First-principles data

Formula & Symmetry & experiment & Functional & Shear modulus [GPa] & Young's modulus [GPa] \\
\hline
magnesium silicon nitride & No. 166 & MgSiN2 (Pna21): shear modulus 113 GPa (powder), Young's modulus 281 GPa (ceramic) & DFT (r2SCAN) & 207 & 484 \\